Relaxed structures from a DFT study of interstitial Mo in GeSe (Pnma)

They can include metastable forms and reference structures, such as a clean host or a free molecule. Learned potentials proposed many of the starting structures, and made any amorphous part.

A periodic cell (Ge24MoSe24, net moment 2 μB), relaxed in DD-RSH-CAM:
49
Lattice="0 -3.7969 -9.0978 0 -11.3908 0 -10.9665 0 -4.5489" pbc="T T T"
Ge -9.824 -14.287 -13.079
Se -9.384 -8.565 -11.536
Se -9.562 -12.324 -11.405
Se -9.459 -4.829 -11.444
Ge -6.918 -4.625 -11.069
Ge -7.191 -12.287 -10.763
Ge -6.858 -8.488 -10.81
Ge -1.479 -4.615 -9.682
Ge -1.458 -12.376 -9.626
Ge -1.437 -8.474 -9.589
Se -7.247 -10.431 -9.166
Se -7.153 -6.614 -9.196
Se -3.903 -4.729 -9.161
Se -7.252 -2.816 -9.226
Se -3.899 -12.351 -9.012
Se -3.852 -8.538 -8.942
Ge -9.659 -10.406 -8.374
Ge -9.51 -6.773 -8.447
Ge -9.697 -2.882 -8.444
Ge -4.21 -2.941 -7.427
Ge -4.072 -10.469 -7.298
Ge -4.045 -6.737 -7.131
Se -1.556 -10.547 -6.893
Se -1.477 -6.572 -6.935
Se -9.281 -12.342 -6.777
Se -9.194 -4.793 -6.845
Se -9.01 -8.616 -6.716
Se -1.725 -2.853 -6.743
Ge -6.402 -8.176 -6.217
Ge -6.674 -4.733 -6.215
Ge -6.764 -12.256 -6.111
Ge -0.723 -8.543 -5.435
Ge -1.392 -12.333 -5.059
Se -3.539 -8.418 -5.079
Ge -1.225 -4.755 -5.147
Se -7.166 -2.838 -4.552
Se -3.883 -12.353 -4.481
Se -3.753 -4.775 -4.523
Se -7.182 -6.569 -4.433
Se -7.261 -10.597 -4.233
Ge -9.702 -2.834 -4.153
Ge -9.782 -6.719 -4.086
Mo -5.714 -8.621 -3.734
Ge -3.952 -6.836 -3.171
Ge -4.152 -2.875 -2.821
Ge -4.315 -10.568 -2.657
Se -1.84 -10.331 -2.347
Se -1.729 -6.643 -2.168
Se -1.685 -2.813 -2.199

A periodic cell (Ge24MoSe24, charge -2), relaxed in DD-RSH-CAM:
49
Lattice="0 -3.7969 -9.0978 0 -11.3908 0 -10.9665 0 -4.5489" pbc="T T T"
Ge -9.807 -10.497 -13.123
Ge -9.782 -6.601 -13.147
Ge -9.877 -14.306 -12.943
Se -9.358 -8.547 -11.518
Se -9.394 -12.284 -11.375
Se -9.476 -4.822 -11.323
Ge -6.798 -4.688 -11.069
Ge -6.934 -12.292 -10.86
Ge -6.67 -8.392 -10.776
Ge -1.566 -12.338 -9.725
Ge -1.503 -4.643 -9.706
Ge -1.527 -8.591 -9.644
Se -7.124 -2.814 -9.292
Se -7.078 -10.415 -9.246
Se -7.053 -6.559 -8.971
Se -3.876 -4.792 -9.029
Se -3.93 -12.388 -8.918
Se -3.898 -8.531 -8.84
Ge -9.606 -2.873 -8.561
Ge -9.552 -10.408 -8.508
Ge -9.44 -6.768 -8.433
Ge -4.136 -2.978 -7.315
Ge -4.043 -10.474 -7.167
Ge -4.016 -6.742 -6.999
Se -9.273 -12.318 -6.892
Se -1.478 -10.537 -6.922
Se -1.431 -6.622 -6.91
Se -9.268 -4.722 -6.86
Se -1.602 -2.898 -6.789
Se -9.046 -8.68 -6.743
Ge -6.455 -8.209 -6.304
Ge -6.742 -4.686 -6.273
Ge -6.811 -12.212 -6.093
Ge -0.741 -8.579 -5.39
Ge -1.28 -12.363 -5.129
Ge -1.212 -4.812 -5.121
Se -3.495 -8.391 -5.007
Se -3.773 -12.399 -4.697
Se -3.769 -4.804 -4.599
Se -7.221 -2.791 -4.572
Se -7.167 -6.551 -4.536
Se -7.287 -10.595 -4.15
Mo -5.602 -8.662 -3.902
Ge -4.143 -2.856 -3.022
Ge -4.461 -10.699 -2.8
Ge -4.637 -6.446 -2.797
Se -1.983 -10.396 -2.34
Se -2.09 -6.635 -2.201
Se -1.738 -2.858 -2.215

A periodic cell (Ge24MoSe24, charge -3, net moment 1 μB), relaxed in DD-RSH-CAM:
49
Lattice="0 -3.7969 -9.0978 0 -11.3908 0 -10.9665 0 -4.5489" pbc="T T T"
Ge -9.959 -14.213 -12.889
Ge -9.668 -10.444 -12.949
Se -9.45 -8.441 -11.44
Se -9.521 -4.766 -11.321
Se -9.573 -12.282 -11.176
Ge -6.986 -4.629 -11.097
Ge -5.938 -8.648 -10.813
Ge -7.165 -12.364 -10.732
Ge -1.428 -12.325 -9.636
Se -6.963 -10.472 -9.209
Se -3.754 -4.796 -9.218
Se -7.227 -2.852 -9.162
Se -3.888 -12.572 -9.121
Se -7.166 -6.433 -9.14
Se -3.897 -8.507 -9.012
Ge -9.432 -10.323 -8.524
Ge -9.536 -6.651 -8.468
Ge -9.684 -2.939 -8.428
Ge -4.19 -3.103 -7.417
Ge -3.98 -6.743 -7.213
Ge -4.78 -10.122 -7.117
Se -1.586 -10.619 -6.991
Se -9.34 -12.237 -6.893
Se -1.488 -6.63 -6.947
Se -8.965 -8.526 -6.785
Ge -6.501 -5.598 -6.793
Se -9.267 -4.779 -6.77
Se -1.699 -2.933 -6.745
Ge -6.443 -8.215 -6.333
Ge -6.875 -12.221 -5.991
Ge -0.683 -8.69 -5.575
Se -3.757 -8.641 -5.298
Ge -1.506 -12.3 -5.113
Ge -1.292 -4.841 -5.089
Se -3.947 -12.387 -4.55
Se -3.792 -4.881 -4.617
Se -7.18 -2.761 -4.483
Se -7.425 -10.465 -4.198
Ge -9.643 -2.801 -4.105
Se -7.116 -6.421 -3.978
Mo -5.755 -8.584 -3.779
Ge -4.082 -2.886 -3.001
Ge -4.379 -6.618 -2.822
Se -1.771 -10.346 -2.436
Ge -4.183 -9.851 -2.252
Se -1.614 -2.903 -2.298
Se -1.912 -6.678 -2.219
Ge -1.355 -0.856 -0.723
Ge -1.409 -4.777 -0.592

A periodic cell (Ge24MoSe24, charge -4), relaxed in DD-RSH-CAM:
49
Lattice="0 -3.7969 -9.0978 0 -11.3908 0 -10.9665 0 -4.5489" pbc="T T T"
Ge -9.671 -10.434 -12.954
Ge -9.911 -14.22 -12.913
Se -9.434 -8.43 -11.44
Se -9.502 -4.758 -11.312
Se -9.55 -12.286 -11.211
Ge -6.972 -4.604 -11.063
Ge -6.036 -8.665 -10.88
Ge -7.13 -12.36 -10.765
Ge -1.455 -8.58 -9.672
Ge -1.469 -12.333 -9.608
Se -6.995 -10.457 -9.236
Se -3.749 -4.813 -9.168
Se -7.258 -2.831 -9.154
Se -3.934 -12.605 -9.135
Se -7.182 -6.423 -9.116
Se -3.924 -8.468 -9.01
Ge -9.459 -10.309 -8.51
Ge -9.539 -6.635 -8.445
Ge -9.735 -2.923 -8.426
Ge -4.194 -3.107 -7.384
Ge -3.954 -6.747 -7.166
Ge -4.716 -10.144 -7.126
Se -1.548 -10.608 -7.024
Se -9.352 -12.227 -6.886
Se -1.444 -6.615 -6.947
Se -8.957 -8.526 -6.778
Se -9.333 -4.74 -6.768
Se -1.681 -2.914 -6.769
Ge -6.446 -5.665 -6.744
Ge -6.387 -8.289 -6.304
Ge -6.888 -12.194 -6.001
Ge -0.681 -8.667 -5.577
Se -3.764 -8.659 -5.309
Ge -1.472 -12.295 -5.139
Ge -1.261 -4.808 -5.1
Se -3.908 -12.388 -4.581
Se -3.749 -4.895 -4.606
Se -7.165 -2.753 -4.495
Se -7.396 -10.475 -4.199
Ge -9.622 -2.783 -4.105
Se -7.097 -6.416 -4.027
Mo -5.759 -8.599 -3.766
Ge -4.081 -2.893 -3.029
Ge -4.467 -6.661 -2.799
Se -1.752 -10.34 -2.433
Ge -4.211 -9.912 -2.282
Se -1.628 -2.892 -2.288
Se -1.965 -6.687 -2.18
Ge -1.363 -0.835 -0.725

A periodic cell (Ge24MoSe24, charge +6), relaxed in DD-RSH-CAM:
49
Lattice="0 -3.7969 -9.0978 0 -11.3908 0 -10.9665 0 -4.5489" pbc="T T T"
Se -9.437 -12.364 -11.589
Se -9.396 -8.462 -11.589
Se -9.378 -4.749 -11.458
Ge -6.92 -4.596 -10.93
Ge -6.965 -12.172 -10.79
Ge -6.895 -8.472 -10.816
Ge -1.527 -12.266 -9.34
Ge -1.746 -8.589 -9.308
Ge -1.408 -4.987 -9.301
Se -4.245 -8.642 -9.19
Se -7.251 -6.526 -9.201
Se -7.343 -2.729 -9.191
Se -7.589 -10.33 -9.149
Se -4.013 -12.424 -9.006
Se -3.939 -4.752 -9.018
Ge -9.644 -6.614 -8.48
Ge -9.65 -2.722 -8.433
Ge -9.866 -10.371 -8.235
Ge -4.79 -6.702 -7.586
Ge -4.315 -10.472 -7.364
Ge -4.214 -2.886 -7.247
Se -1.702 -10.453 -7.023
Se -9.407 -4.681 -6.916
Se -9.329 -12.296 -6.754
Se -9.426 -8.432 -6.764
Se -1.735 -6.63 -6.732
Se -1.57 -2.912 -6.711
Ge -6.774 -12.242 -6.222
Ge -6.906 -8.471 -6.198
Ge -6.846 -4.67 -6.223
Ge -0.351 -8.169 -5.488
Ge -0.362 -12.662 -5.384
Ge -1.258 -4.79 -5.038
Se -7.343 -6.555 -4.559
Se -7.185 -2.786 -4.567
Se -3.35 -12.231 -4.534
Se -7.195 -10.365 -4.539
Mo -1.405 -10.395 -4.507
Se -3.373 -8.688 -4.531
Se -3.687 -4.778 -4.395
Ge -9.685 -2.721 -4.155
Ge -9.719 -10.555 -4.116
Ge -9.857 -6.621 -4.139
Ge -3.993 -10.487 -2.975
Ge -3.975 -6.748 -2.806
Ge -3.966 -2.783 -2.805
Se -1.638 -10.555 -2.075
Se -1.595 -2.94 -1.96
Se -1.634 -6.628 -1.943

A periodic cell (Ge24MoSe24, charge +6), relaxed in DD-RSH-CAM with forces of up to 0.11 eV/Å left:
49
Lattice="0 -3.7969 -9.0978 0 -11.3908 0 -10.9665 0 -4.5489" pbc="T T T"
Se -9.441 -12.361 -11.596
Se -9.388 -8.481 -11.563
Se -9.387 -4.753 -11.47
Ge -6.929 -4.668 -10.857
Ge -6.979 -12.212 -10.756
Ge -6.884 -8.492 -10.719
Ge -1.447 -12.235 -9.476
Ge -1.539 -8.529 -9.506
Ge -1.432 -4.916 -9.428
Se -7.352 -2.769 -9.17
Se -7.6 -10.376 -9.105
Se -4.064 -8.56 -9.081
Se -7.311 -6.563 -9.14
Se -3.928 -12.381 -9.013
Se -3.904 -4.814 -8.86
Ge -9.695 -6.641 -8.513
Ge -9.691 -2.759 -8.462
Ge -9.881 -10.396 -8.172
Ge -4.166 -10.458 -7.382
Ge -4.3 -6.779 -7.255
Ge -4.167 -2.833 -7.232
Se -1.63 -10.438 -6.997
Se -9.424 -4.704 -6.933
Se -1.638 -6.583 -6.767
Se -9.341 -12.347 -6.743
Se -9.406 -8.447 -6.745
Se -1.569 -2.926 -6.749
Ge -6.854 -4.669 -6.259
Ge -6.795 -12.222 -6.211
Ge -6.887 -8.448 -6.191
Ge -0.403 -8.256 -5.506
Ge -0.39 -12.653 -5.434
Ge -1.26 -4.757 -5.014
Se -7.359 -6.543 -4.579
Se -7.196 -2.785 -4.584
Se -3.448 -12.205 -4.525
Se -7.242 -10.351 -4.541
Se -3.432 -8.684 -4.518
Se -3.718 -4.758 -4.481
Mo -1.444 -10.441 -4.443
Ge -9.765 -10.562 -4.118
Ge -9.9 -6.608 -4.129
Ge -9.698 -2.743 -4.15
Ge -4.213 -10.47 -2.992
Ge -4.052 -6.723 -2.864
Ge -4.063 -2.79 -2.874
Se -1.673 -6.627 -2.104
Se -1.661 -2.858 -2.12
Se -1.853 -10.495 -1.958

A periodic cell (Ge24MoSe24, charge +5, net moment 1 μB), relaxed in DD-RSH-CAM:
49
Lattice="0 -3.7969 -9.0978 0 -11.3908 0 -10.9665 0 -4.5489" pbc="T T T"
Se -9.419 -12.349 -11.572
Se -9.388 -8.483 -11.586
Se -9.341 -4.728 -11.465
Ge -6.895 -4.65 -10.83
Ge -6.952 -12.169 -10.729
Ge -6.87 -8.446 -10.686
Ge -1.452 -12.29 -9.502
Ge -1.53 -8.545 -9.529
Ge -1.44 -4.88 -9.477
Se -7.593 -10.339 -9.08
Se -4.024 -8.583 -9.057
Se -7.326 -6.534 -9.118
Se -7.313 -2.734 -9.144
Se -3.913 -12.391 -8.965
Se -3.898 -4.827 -8.824
Ge -9.756 -6.615 -8.548
Ge -9.648 -2.739 -8.439
Ge -9.884 -10.37 -8.168
Ge -4.194 -10.461 -7.317
Ge -4.233 -6.798 -7.217
Ge -4.161 -2.846 -7.198
Se -1.63 -10.426 -6.996
Se -9.425 -4.681 -6.929
Se -9.447 -8.421 -6.753
Se -1.615 -6.582 -6.805
Se -9.37 -12.32 -6.731
Se -1.543 -2.949 -6.729
Ge -6.805 -12.233 -6.227
Ge -6.908 -8.427 -6.228
Ge -6.858 -4.664 -6.245
Ge -0.47 -8.356 -5.636
Ge -0.348 -12.701 -5.395
Ge -1.244 -4.793 -5.012
Se -3.449 -12.207 -4.554
Se -7.214 -10.344 -4.554
Se -7.374 -6.542 -4.578
Se -7.182 -2.782 -4.561
Se -3.423 -8.696 -4.517
Se -3.703 -4.79 -4.495
Mo -1.415 -10.484 -4.446
Ge -9.684 -2.718 -4.153
Ge -9.734 -10.535 -4.106
Ge -9.905 -6.615 -4.138
Ge -4.373 -10.478 -3.035
Ge -4.058 -6.759 -2.877
Ge -4.078 -2.779 -2.919
Se -1.678 -6.652 -2.108
Se -1.687 -2.861 -2.143
Se -1.945 -10.497 -1.956

A periodic cell (Ge24MoSe24, charge +2), relaxed in DD-RSH-CAM:
49
Lattice="0 -3.7969 -9.0978 0 -11.3908 0 -10.9665 0 -4.5489" pbc="T T T"
Ge -9.988 -10.493 -12.981
Ge -9.947 -14.278 -12.909
Se -9.345 -8.519 -11.459
Se -9.36 -4.81 -11.356
Se -9.49 -12.304 -11.265
Ge -6.836 -4.531 -11.134
Ge -7.068 -12.228 -10.759
Ge -6.764 -8.463 -10.801
Ge -1.477 -12.402 -9.614
Ge -1.418 -8.609 -9.646
Ge -1.405 -4.811 -9.562
Se -7.066 -6.56 -9.236
Se -7.108 -2.777 -9.239
Se -7.114 -10.391 -9.135
Se -3.87 -12.436 -8.976
Se -3.822 -8.624 -8.967
Se -3.829 -4.88 -8.931
Ge -9.595 -2.837 -8.555
Ge -9.449 -6.703 -8.525
Ge -9.551 -10.409 -8.45
Ge -4.068 -10.549 -7.287
Ge -4.121 -2.966 -7.3
Ge -3.986 -6.799 -7.208
Se -1.435 -6.597 -6.855
Se -9.237 -4.755 -6.908
Se -9.269 -12.324 -6.838
Se -1.514 -10.482 -6.798
Se -9.085 -8.556 -6.772
Se -1.59 -2.858 -6.731
Ge -6.668 -7.973 -6.277
Ge -6.761 -4.681 -6.265
Ge -6.811 -12.204 -6.131
Ge -0.512 -8.455 -5.361
Ge -1.224 -12.328 -5.052
Ge -1.19 -4.767 -5.075
Se -3.514 -8.647 -4.732
Se -3.762 -12.439 -4.575
Se -3.736 -4.79 -4.594
Se -7.185 -2.804 -4.569
Se -7.292 -6.458 -4.413
Se -7.313 -10.54 -4.25
Ge -9.695 -2.785 -4.082
Mo -5.877 -8.533 -3.876
Ge -4.143 -6.73 -3.131
Ge -4.136 -10.52 -3.049
Ge -4.152 -2.921 -2.853
Se -1.815 -10.522 -2.182
Se -1.864 -6.723 -2.213
Se -1.693 -2.896 -2.177

A periodic cell (Ge24MoSe24, charge +2, net moment 2 μB), relaxed in DD-RSH-CAM:
49
Lattice="0 -3.7969 -9.0978 0 -11.3908 0 -10.9665 0 -4.5489" pbc="T T T"
Ge -9.941 -10.503 -13.063
Ge -9.873 -14.268 -13.014
Se -9.357 -8.537 -11.504
Se -9.434 -4.805 -11.396
Se -9.576 -12.33 -11.319
Ge -6.924 -4.618 -11.049
Ge -6.807 -8.464 -10.801
Ge -7.198 -12.251 -10.709
Ge -1.44 -12.401 -9.554
Ge -1.397 -8.557 -9.596
Ge -1.41 -4.793 -9.566
Se -7.111 -6.575 -9.201
Se -7.189 -2.786 -9.198
Se -7.195 -10.393 -9.132
Se -3.856 -4.797 -9.053
Se -3.869 -12.407 -8.981
Se -3.839 -8.614 -9.03
Ge -9.49 -6.712 -8.468
Ge -9.617 -10.383 -8.382
Ge -9.639 -2.847 -8.449
Ge -4.066 -10.499 -7.312
Ge -4.079 -6.728 -7.344
Ge -4.162 -2.941 -7.34
Se -1.52 -10.528 -6.874
Se -1.523 -6.593 -6.921
Se -9.252 -12.309 -6.781
Se -9.197 -4.763 -6.836
Se -9.089 -8.561 -6.722
Se -1.666 -2.886 -6.725
Ge -6.565 -8.104 -6.262
Ge -6.697 -4.68 -6.203
Ge -6.77 -12.214 -6.095
Ge -0.608 -8.508 -5.461
Ge -1.225 -12.36 -5.084
Ge -1.207 -4.793 -5.103
Se -3.433 -8.562 -4.857
Se -3.772 -12.404 -4.547
Se -3.739 -4.798 -4.512
Se -7.155 -2.806 -4.523
Se -7.263 -6.536 -4.436
Se -7.312 -10.524 -4.249
Ge -9.685 -2.806 -4.109
Mo -5.781 -8.569 -3.746
Ge -3.984 -10.396 -3.143
Ge -3.961 -6.784 -3.073
Ge -4.14 -2.904 -2.791
Se -1.744 -10.466 -2.209
Se -1.714 -6.719 -2.158
Se -1.672 -2.884 -2.171

A periodic cell (Ge24MoSe24), relaxed in DD-RSH-CAM:
49
Lattice="0 -3.7969 -9.0978 0 -11.3908 0 -10.9665 0 -4.5489" pbc="T T T"
Ge -9.809 -14.279 -13.055
Se -9.36 -8.582 -11.542
Se -9.599 -12.314 -11.394
Se -9.45 -4.851 -11.411
Ge -6.944 -4.621 -11.061
Ge -7.223 -12.275 -10.76
Ge -6.834 -8.525 -10.788
Ge -1.502 -12.358 -9.552
Ge -1.438 -8.499 -9.609
Ge -1.481 -4.696 -9.612
Se -7.138 -6.623 -9.193
Se -7.277 -2.822 -9.21
Se -7.244 -10.44 -9.127
Se -3.9 -4.737 -9.096
Se -3.943 -12.364 -8.976
Se -3.87 -8.569 -9.005
Ge -9.697 -2.888 -8.451
Ge -9.642 -10.383 -8.353
Ge -9.484 -6.8 -8.422
Ge -4.228 -2.921 -7.366
Ge -4.098 -10.446 -7.276
Ge -4.108 -6.739 -7.269
Se -1.525 -6.56 -6.969
Se -1.56 -10.562 -6.949
Se -9.309 -12.337 -6.775
Se -9.223 -4.797 -6.837
Se -8.971 -8.627 -6.687
Se -1.73 -2.864 -6.741
Ge -6.713 -4.751 -6.226
Ge -6.818 -12.171 -6.075
Ge -6.313 -8.276 -6.115
Ge -0.703 -8.542 -5.495
Ge -1.333 -12.336 -5.105
Se -3.462 -8.452 -5.06
Ge -1.278 -4.769 -5.133
Se -7.137 -2.831 -4.568
Se -3.839 -12.363 -4.537
Se -3.788 -4.781 -4.511
Se -7.221 -6.559 -4.448
Se -7.279 -10.536 -4.176
Ge -9.79 -6.725 -4.1
Ge -9.651 -2.841 -4.133
Mo -5.757 -8.561 -3.634
Ge -4.057 -10.274 -3.146
Ge -3.998 -6.857 -3.14
Ge -4.177 -2.88 -2.81
Se -1.788 -10.386 -2.305
Se -1.751 -6.676 -2.155
Se -1.707 -2.822 -2.201

A periodic cell (Ge24MoSe24, charge -2, net moment 2 μB), relaxed in DD-RSH-CAM:
49
Lattice="0 -3.7969 -9.0978 0 -11.3908 0 -10.9665 0 -4.5489" pbc="T T T"
Ge -10.422 -14.297 -12.821
Se -9.176 -8.472 -11.551
Se -9.199 -12.332 -11.47
Se -9.347 -4.793 -11.436
Ge -6.741 -12.342 -10.871
Ge -6.747 -8.459 -10.869
Ge -6.822 -4.662 -10.866
Ge -1.47 -12.408 -9.57
Ge -1.323 -8.561 -9.472
Se -7.272 -10.326 -9.166
Se -7.099 -6.58 -9.17
Se -7.128 -2.797 -9.169
Se -3.804 -4.85 -9.112
Se -3.783 -8.664 -8.809
Se -3.856 -12.312 -8.741
Ge -9.61 -6.625 -8.612
Ge -9.673 -10.359 -8.526
Ge -9.622 -2.793 -8.548
Ge -4.042 -6.665 -7.28
Ge -4.016 -2.979 -7.289
Ge -4.428 -10.454 -6.955
Se -9.235 -12.288 -6.874
Se -1.285 -10.494 -6.863
Se -9.346 -8.48 -6.889
Se -9.225 -4.715 -6.889
Se -1.56 -6.745 -6.685
Se -1.493 -2.901 -6.659
Ge -6.736 -8.5 -6.454
Ge -6.689 -12.281 -6.32
Ge -6.736 -4.683 -6.243
Ge -0.733 -12.018 -5.013
Ge -0.862 -8.858 -5.041
Ge -1.183 -4.882 -5.044
Mo -2.902 -10.526 -4.781
Se -7.247 -10.364 -4.784
Se -3.867 -1.432 -4.841
Se -4.103 -8.298 -4.606
Se -7.07 -6.61 -4.612
Se -7.068 -2.775 -4.552
Se -3.677 -4.815 -4.388
Ge -9.557 -2.805 -4.152
Ge -9.513 -6.64 -4.075
Ge -5.168 -10.268 -3.381
Ge -4.039 -2.868 -2.804
Ge -4.128 -6.618 -2.7
Se -1.977 -10.411 -2.221
Se -1.552 -2.897 -2.184
Se -1.659 -6.684 -2.081
Ge -1.408 -0.891 -0.64

A periodic cell (Ge24MoSe24, charge -4, net moment 2 μB), relaxed in DD-RSH-CAM:
49
Lattice="0 -3.7969 -9.0978 0 -11.3908 0 -10.9665 0 -4.5489" pbc="T T T"
Ge -9.867 -14.227 -12.96
Ge -9.669 -10.412 -12.939
Se -9.472 -8.42 -11.405
Se -9.489 -4.748 -11.35
Se -9.539 -12.307 -11.221
Ge -6.915 -4.641 -11.118
Ge -5.941 -8.694 -10.843
Ge -7.138 -12.349 -10.74
Ge -1.423 -8.58 -9.656
Ge -1.531 -12.398 -9.641
Se -3.962 -12.595 -9.17
Se -6.995 -10.462 -9.21
Se -3.758 -4.825 -9.169
Se -7.222 -2.86 -9.194
Se -7.173 -6.437 -9.133
Se -3.891 -8.464 -8.978
Ge -9.468 -10.338 -8.514
Ge -9.537 -6.649 -8.468
Ge -9.695 -2.939 -8.439
Ge -4.184 -3.077 -7.426
Ge -4.807 -10.073 -7.124
Ge -3.958 -6.726 -7.138
Se -1.536 -10.597 -6.999
Se -9.321 -12.257 -6.888
Se -1.47 -6.605 -6.909
Se -8.979 -8.53 -6.785
Ge -6.507 -5.585 -6.809
Se -9.289 -4.763 -6.778
Se -1.682 -2.902 -6.766
Ge -6.463 -8.178 -6.344
Ge -6.833 -12.28 -6.009
Ge -0.699 -8.681 -5.541
Se -3.748 -8.668 -5.294
Ge -1.479 -12.272 -5.132
Ge -1.266 -4.782 -5.095
Se -3.754 -4.863 -4.578
Se -3.926 -12.354 -4.542
Se -7.176 -2.785 -4.472
Se -7.326 -10.501 -4.223
Ge -9.647 -2.792 -4.091
Se -7.119 -6.326 -3.959
Mo -5.764 -8.483 -3.819
Ge -4.077 -2.863 -2.982
Ge -4.343 -6.647 -2.783
Se -1.838 -10.353 -2.445
Ge -4.372 -10.168 -2.277
Se -1.617 -2.901 -2.275
Se -1.911 -6.686 -2.193
Ge -1.374 -0.828 -0.735

A periodic cell (Ge24MoSe24, charge -3, net moment 3 μB), relaxed in DD-RSH-CAM:
49
Lattice="0 -3.7969 -9.0978 0 -11.3908 0 -10.9665 0 -4.5489" pbc="T T T"
Ge -9.884 -14.196 -12.94
Ge -9.711 -10.408 -12.91
Se -9.487 -8.425 -11.377
Se -9.497 -4.743 -11.352
Se -9.562 -12.3 -11.19
Ge -6.944 -4.656 -11.159
Ge -5.852 -8.623 -10.758
Ge -7.151 -12.308 -10.747
Ge -1.505 -12.406 -9.631
Se -3.945 -12.586 -9.181
Se -7.006 -10.447 -9.193
Se -7.143 -6.446 -9.176
Se -3.75 -4.825 -9.178
Se -7.179 -2.848 -9.226
Se -3.867 -8.501 -8.985
Ge -9.475 -10.354 -8.501
Ge -9.527 -6.675 -8.524
Ge -9.632 -2.923 -8.466
Ge -4.195 -3.05 -7.44
Ge -3.978 -6.69 -7.225
Ge -4.846 -10.073 -7.106
Se -1.573 -10.602 -6.957
Se -9.3 -12.267 -6.87
Se -1.499 -6.628 -6.917
Se -8.993 -8.525 -6.806
Ge -6.565 -5.565 -6.811
Se -9.249 -4.795 -6.825
Se -1.702 -2.906 -6.755
Ge -6.49 -8.158 -6.388
Ge -6.826 -12.265 -5.993
Ge -0.712 -8.69 -5.522
Se -3.775 -8.681 -5.268
Ge -1.49 -12.284 -5.107
Ge -1.279 -4.81 -5.106
Se -3.767 -4.883 -4.581
Se -3.95 -12.378 -4.498
Se -7.179 -2.773 -4.444
Se -7.337 -10.461 -4.228
Ge -9.653 -2.805 -4.074
Se -7.175 -6.308 -3.99
Mo -5.807 -8.436 -3.853
Ge -4.049 -2.907 -2.967
Ge -4.297 -6.617 -2.753
Se -1.817 -10.373 -2.423
Ge -4.34 -10.189 -2.289
Se -1.587 -2.924 -2.272
Se -1.877 -6.707 -2.207
Ge -1.347 -0.855 -0.709
Ge -1.375 -4.796 -0.579

A periodic cell (Ge24MoSe24, charge +1, net moment 3 μB), relaxed in DD-RSH-CAM:
49
Lattice="0 -3.7969 -9.0978 0 -11.3908 0 -10.9665 0 -4.5489" pbc="T T T"
Ge -9.833 -14.268 -13.077
Ge -9.849 -10.515 -13.145
Se -9.383 -8.547 -11.541
Se -9.452 -4.801 -11.456
Se -9.548 -12.327 -11.38
Ge -6.924 -4.608 -11.074
Ge -7.168 -12.266 -10.763
Ge -6.838 -8.471 -10.841
Ge -1.482 -12.417 -9.598
Ge -1.426 -8.514 -9.594
Ge -1.467 -4.689 -9.62
Se -7.216 -10.407 -9.175
Se -7.146 -6.582 -9.242
Se -7.218 -2.801 -9.238
Se -3.906 -12.379 -8.983
Se -3.843 -8.579 -8.959
Se -3.882 -4.808 -8.996
Ge -9.517 -6.733 -8.497
Ge -9.676 -2.842 -8.476
Ge -9.637 -10.408 -8.411
Ge -4.079 -10.489 -7.284
Ge -4.184 -2.93 -7.341
Ge -4.016 -6.766 -7.173
Se -1.555 -10.535 -6.878
Se -1.466 -6.577 -6.918
Se -9.209 -4.769 -6.88
Se -9.252 -12.319 -6.8
Se -9.062 -8.579 -6.766
Se -1.694 -2.844 -6.726
Ge -6.525 -8.098 -6.299
Ge -6.715 -4.675 -6.235
Ge -6.741 -12.249 -6.123
Ge -0.658 -8.523 -5.448
Ge -1.361 -12.319 -5.052
Ge -1.194 -4.752 -5.13
Se -3.477 -8.512 -4.9
Se -3.878 -12.396 -4.526
Se -7.244 -6.526 -4.461
Se -3.721 -4.783 -4.55
Se -7.182 -2.817 -4.543
Se -7.27 -10.552 -4.293
Ge -9.723 -2.809 -4.153
Mo -5.735 -8.576 -3.808
Ge -3.946 -6.791 -3.138
Ge -4.158 -2.909 -2.844
Ge -4.363 -10.664 -2.722
Se -1.901 -10.42 -2.26
Se -1.727 -6.679 -2.156
Se -1.7 -2.842 -2.18

A periodic cell (Ge24MoSe24, charge +2), relaxed in DD-RSH-CAM:
49
Lattice="0 -3.7969 -9.0978 0 -11.3908 0 -10.9665 0 -4.5489" pbc="T T T"
Ge -9.662 -10.334 -13.01
Ge -9.9 -14.128 -12.8
Ge -10.025 -6.591 -12.751
Se -9.424 -4.659 -11.188
Se -9.458 -12.064 -11.133
Se -9.56 -8.645 -11.067
Ge -6.856 -4.599 -10.827
Ge -6.876 -12.17 -10.725
Ge -6.92 -8.414 -10.736
Se -3.746 -12.602 -9.383
Se -3.748 -8.629 -9.261
Se -3.519 -4.865 -9.217
Se -7.078 -6.495 -9.083
Se -7.134 -2.71 -9.098
Se -6.956 -10.292 -8.981
Ge -9.539 -6.539 -8.537
Ge -9.596 -2.755 -8.532
Ge -9.249 -10.306 -8.189
Ge -4.122 -10.629 -7.684
Ge -4.186 -6.704 -7.627
Ge -4.157 -3.017 -7.62
Se -1.628 -10.796 -7.378
Se -9.293 -4.638 -6.852
Se -1.669 -3.033 -6.752
Se -9.254 -12.281 -6.709
Se -9.191 -8.36 -6.712
Se -1.719 -6.688 -6.685
Ge -6.863 -4.537 -6.051
Ge -6.767 -8.413 -5.994
Ge -6.881 -12.265 -5.804
Ge -1.65 -12.402 -5.441
Mo -0.165 -10.397 -5.193
Ge -1.658 -8.493 -5.086
Ge -1.387 -4.802 -4.909
Se -3.928 -12.48 -4.627
Se -3.876 -4.851 -4.458
Se -3.985 -8.658 -4.433
Se -7.163 -6.466 -4.401
Se -7.382 -10.26 -4.28
Se -7.455 -2.805 -4.263
Ge -3.955 -10.646 -2.828
Se -1.375 -10.573 -2.804
Ge -4.124 -2.935 -2.806
Ge -4.169 -6.699 -2.728
Se -1.595 -6.753 -2.389
Se -1.582 -2.942 -2.405
Ge -0.923 -0.997 -0.909
Ge -1.193 -8.682 -0.79
Ge -1.236 -4.81 -0.679
